Calculated properties

Calculations on ZrTiSiGe in Pmm2 (+1.5% uniaxial strain along [100]) with GGA-PBEsol yield a lattice constant a of 3.824 Å, a lattice parameter b of 3.796 Å, a length of lattice vector c of 4.568 Å, a ρ of 6.005 g/cm³, a mean nearest-neighbor separation of 2.694 Å and a shortest Ge–neighbor distance in the first coordination shell of 2.694 Å.
With GGA-PBEsol, we obtain for α-cristobalite SiO2 in P41212 (at 12 GPa) a lattice constant a of 4.548 Å, a length of lattice vector c of 6.033 Å, a ρ of 3.198 g/cm³, a mean nearest-neighbor separation of 1.613 Å, a shortest O–neighbor distance in the first coordination shell of 1.613 Å and a maximum first-shell bond length around oxygen of 1.620 Å. In the lab, SiO2 (cristobalite, P41212) at ambient pressure shows a density of 2.26 g/cm³ (X-ray density, phase in fly ash sintered at 1200 C, X-ray diffraction). In the lab, SiO2 (tetragonal, P43212) at ambient pressure shows a = 4.971, c = 6.918 Å.
Calculations on HfTiCN in R3m with GGA-PBE yield a lattice constant a of 3.154 Å, a length of lattice vector c of 15.40 Å, a ρ of 9.477 g/cm³ and a mean nearest-neighbor separation of 2.208 Å.
Calculations on In4Se3S in P3m1 (+1% uniaxial strain along [1-100]) with PBE+D3(BJ) yield a lattice constant a of 4.014 Å, a length of lattice vector c of 16.37 Å, a ρ of 5.328 g/cm³, a mean nearest-neighbor separation of 2.626 Å, a shortest S–neighbor distance in the first coordination shell of 2.560 Å and a maximum first-shell bond length around sulfur of 2.566 Å.
With GGA-PBE, we obtain for ordered Hf$_{0.5}$Zr$_{0.5}$O$_{2}$ in Pc a lattice constant a of 5.166 Å, a lattice parameter b of 5.217 Å, a length of lattice vector c of 5.351 Å, a ρ of 7.794 g/cm³, a mean nearest-neighbor separation of 2.087 Å and a conventional-cell β of 99.66 degrees.
Calculations on ordered CdIn$_{0.5}$Al$_{1.5}$O$_{4}$ in Cm ((001)-plane biaxial strain: +3%) with GGA-PBEsol yield a lattice constant a of 18.55 Å, a lattice parameter b of 3.297 Å, a length of lattice vector c of 5.428 Å, a ρ of 5.544 g/cm³, a mean nearest-neighbor separation of 1.960 Å and a shortest In–neighbor distance in the first coordination shell of 2.169 Å.
With GGA-PBE, we obtain for NiTaSi in Pnma a lattice constant a of 6.212 Å, a lattice parameter b of 3.692 Å and a length of lattice vector c of 7.068 Å.
Calculations on NiPtFeMn in Pmmm (ε_[100] = +3%, uniaxial) with GGA-PBE yield a lattice constant a of 3.768 Å, a lattice parameter b of 3.720 Å, a length of lattice vector c of 3.754 Å, a ρ of 11.50 g/cm³, a mean nearest-neighbor separation of 2.642 Å and a shortest Fe–neighbor distance in the first coordination shell of 2.642 Å.
With GGA-PBEsol, we obtain for TiNiSi2 in P4/mmm (+2% uniaxial strain along [001]) a lattice constant a of 3.751 Å, a length of lattice vector c of 3.564 Å, a ρ of 5.387 g/cm³, a mean nearest-neighbor separation of 2.587 Å, a shortest Ti–neighbor distance in the first coordination shell of 2.587 Å and a maximum first-shell bond length around titanium of 2.653 Å.
Calculations on ordered Ge$_{0.5}$Sn$_{0.5}$BrI in R3m (ε_[1$\bar{1}$00] = +2.4%, uniaxial) with rev-vdW-DF2 yield a lattice constant a of 4.325 Å, a length of lattice vector c of 39.59 Å, a ρ of 4.771 g/cm³, a mean nearest-neighbor separation of 2.987 Å, a shortest I–neighbor distance in the first coordination shell of 3.010 Å and a maximum first-shell bond length around iodine of 3.176 Å.
Calculations on cubic strontium hafnate in Pm$\bar{3}$m with GGA-PBEsol yield a lattice constant a of 4.106 Å, a ρ of 7.536 g/cm³, a mean nearest-neighbor separation of 2.223 Å and a shortest distance between hafnium and a neighbouring atom of 2.053 Å. Measurements on it find a = 4.08 Å (E2_1 (perovskite type)). Measurements on SrHfO3 (orthorhombic perovskite, Pnma) find a density of 7.6 g/cm³.
Calculations on Al$_{2}$LuScO$_{6}$ in Pmma (pressure: 6 GPa) with GGA-PBE yield a lattice constant a of 7.386 Å, a lattice parameter b of 5.132 Å, a length of lattice vector c of 5.091 Å, a ρ of 6.365 g/cm³, a mean nearest-neighbor separation of 1.923 Å and a shortest O–neighbor distance in the first coordination shell of 1.859 Å.
With r²SCAN, we obtain for NiAs-type CrTe in P63/mmc (+1% uniaxial strain along [11-20]) a lattice constant a of 4.120 Å, a length of lattice vector c of 6.426 Å, a ρ of 6.266 g/cm³, a mean nearest-neighbor separation of 2.865 Å, a shortest Te–neighbor distance in the first coordination shell of 2.865 Å and a maximum first-shell bond length around tellurium of 2.885 Å. Measurements on unstrained CrTe (NiAs type, P63/mmc) find a = 3.99, c = 6.22 Å.
Calculations on CuZr in Cmcm with GGA-PBEsol yield a lattice constant a of 3.189 Å, a lattice parameter b of 10.40 Å, a length of lattice vector c of 4.082 Å, a ρ of 7.588 g/cm³ and a mean nearest-neighbor separation of 2.617 Å. Experiment gives CuZr (amorphous, metallic glass) a density of 7.33 g/cm³.
Calculations on CsSnClI2 in Pmmm (+0.5% biaxial strain in the (001) plane) with GGA-PBEsol yield a lattice constant a of 4.537 Å, a lattice parameter b of 5.460 Å, a length of lattice vector c of 8.252 Å, a ρ of 4.393 g/cm³, a mean nearest-neighbor separation of 3.169 Å and a shortest Sn–neighbor distance in the first coordination shell of 2.730 Å.
With GGA-PBEsol, we obtain for Sn$_{2}$Ni$_{3}$PdSi$_{2}$ in Pm a lattice constant a of 5.271 Å, a lattice parameter b of 3.628 Å, a length of lattice vector c of 6.294 Å, a ρ of 7.949 g/cm³, a mean nearest-neighbor separation of 2.361 Å and a conventional-cell β of 90.33 degrees.
With GGA-PBE, we obtain for ordered Hf$_{0.75}$Zr$_{0.25}$O$_{2}$ in I$\bar{4}$2m a lattice constant a of 5.103 Å, a length of lattice vector c of 10.54 Å, a ρ of 9.133 g/cm³ and a mean nearest-neighbor separation of 2.071 Å.
With r²SCAN, we obtain for Ga3AlIn2N6 in P31m (+1.5% uniaxial strain along [1-100]) a lattice constant a of 5.756 Å, a length of lattice vector c of 5.314 Å, a ρ of 6.048 g/cm³, a mean nearest-neighbor separation of 1.951 Å, a shortest Ga–neighbor distance in the first coordination shell of 1.940 Å and a maximum first-shell bond length around gallium of 2.011 Å.
Calculations on ordered FeW$_{0.5}$Mo$_{0.5}$O$_{4}$ in P2 with GGA-PBE yield a lattice constant a of 4.695 Å, a lattice parameter b of 5.716 Å, a length of lattice vector c of 4.979 Å, a ρ of 6.456 g/cm³, a mean nearest-neighbor separation of 1.899 Å and a conventional-cell β of 90.24 degrees.
With GGA-PBE, we obtain for InSb in Pmmn (+1% biaxial strain in the (100) plane) a lattice constant a of 4.278 Å, a lattice parameter b of 6.102 Å, a length of lattice vector c of 4.473 Å, a ρ of 6.729 g/cm³, a mean nearest-neighbor separation of 3.065 Å and a shortest Sb–neighbor distance in the first coordination shell of 3.065 Å. In experiments on unstrained InSb (F-43m), the density is 5.775 g/cm³ (298 K).
Calculations on PbFe$_{7}$O$_{12}$ in C2/m with PBE+U yield a lattice constant a of 10.76 Å, a lattice parameter b of 7.533 Å, a length of lattice vector c of 7.525 Å and a conventional-cell β of 134.3 degrees.
With PBE+U, we obtain for Ag$_{4}$Cr$_{3}$LiO$_{8}$ in R$\bar{3}$m a lattice constant a of 6.187 Å and a length of lattice vector c of 16.89 Å.
With GGA-PBE, we obtain for ordered Na$_{0.5}$Li$_{0.5}$Ta$_{0.5}$Nb$_{0.5}$O$_{3}$ in R3 ((0001)-plane biaxial strain: -1.6%) a lattice constant a of 5.302 Å, a length of lattice vector c of 14.08 Å, a ρ of 5.809 g/cm³, a mean nearest-neighbor separation of 1.968 Å, a shortest Li–neighbor distance in the first coordination shell of 2.163 Å and a maximum first-shell bond length around lithium of 2.236 Å.
With GGA-PBEsol, we obtain for niobium arsenide (NbAs) in I4$_{1}$md a lattice constant a of 3.439 Å, a length of lattice vector c of 11.59 Å, a ρ of 8.132 g/cm³ and a mean nearest-neighbor separation of 2.602 Å. In experiments on it, a = 3.452, c = 11.68 Å (NbAs type) and the density is 7.93 g/cm³ (tetragonal).
With GGA-PBEsol, we obtain for Ga$_{3}$Al$_{4}$P$_{5}$As$_{2}$ in R3m a lattice constant a of 3.905 Å, a length of lattice vector c of 66.88 Å, a ρ of 3.508 g/cm³ and a mean nearest-neighbor separation of 2.379 Å.
Calculations on ordered Sc$_{0.8}$In$_{0.2}$N in Immm with r²SCAN yield a lattice constant a of 3.219 Å, a lattice parameter b of 4.544 Å, a length of lattice vector c of 16.03 Å, a ρ of 5.167 g/cm³, a mean nearest-neighbor separation of 2.243 Å and a shortest N–neighbor distance in the first coordination shell of 2.220 Å.
Calculations on calcium copper oxychloride (Ca$_{2}$CuO$_{2}$Cl$_{2}$) in I4/mmm with GGA-PBEsol yield a lattice constant a of 3.830 Å, a length of lattice vector c of 14.91 Å, a ρ of 3.746 g/cm³, a mean nearest-neighbor separation of 2.307 Å, a shortest Ca–neighbor distance in the first coordination shell of 2.469 Å and a maximum first-shell bond length around calcium of 2.469 Å. In experiments on it, a = 3.868, c = 15.032 Å (single crystal, 293 K, single-crystal X-ray diffraction).
Calculations on cubic double perovskite WCaSr$_{2}$O$_{6}$ (pressure: 6 GPa) with GGA-PBEsol yield a lattice constant a of 8.104 Å, a ρ of 6.178 g/cm³, a mean nearest-neighbor separation of 2.115 Å, a shortest Sr–neighbor distance in the first coordination shell of 2.868 Å, a maximum first-shell bond length around strontium of 2.868 Å and a volume change of -4.123 %.
With GGA-PBEsol, we obtain for Cd4SSeTe2 in Pm (+1.2% biaxial strain in the (001) plane) a lattice constant a of 7.295 Å, a lattice parameter b of 4.454 Å, a length of lattice vector c of 7.519 Å, a ρ of 5.546 g/cm³, a mean nearest-neighbor separation of 2.637 Å and a shortest Cd–neighbor distance in the first coordination shell of 2.536 Å.
Calculations on Al$_{2}$NiCo in Cmcm ((001)-plane biaxial strain: +2%) with GGA-PBE yield a lattice constant a of 5.806 Å, a lattice parameter b of 8.342 Å, a length of lattice vector c of 4.037 Å, a ρ of 5.830 g/cm³, a mean nearest-neighbor separation of 2.484 Å and a shortest Al–neighbor distance in the first coordination shell of 2.481 Å.
With GGA-PBEsol, we obtain for NiPdGeSi in Pm ((001)-plane biaxial strain: +4.5%) a lattice constant a of 5.717 Å, a lattice parameter b of 3.592 Å, a length of lattice vector c of 5.619 Å, a ρ of 7.651 g/cm³, a mean nearest-neighbor separation of 2.386 Å and a shortest Ni–neighbor distance in the first coordination shell of 2.372 Å.
Calculations on PtHf$_{4}$Si$_{3}$ in Pm ((001)-plane biaxial strain: +3%) with GGA-PBE yield a lattice constant a of 5.473 Å, a lattice parameter b of 3.925 Å, a length of lattice vector c of 6.872 Å, a ρ of 11.17 g/cm³, a mean nearest-neighbor separation of 2.651 Å and a shortest Hf–neighbor distance in the first coordination shell of 2.752 Å.